DFT results

formula & space group & functional & unit cell dimension a [Å] & cell length c [Å] & measured \\
\hline
hexagonal LaBr3 & P63/m & B3LYP & 8.312 & 4.528 & a = 7.965, c = 4.512 Å (diffraction) \\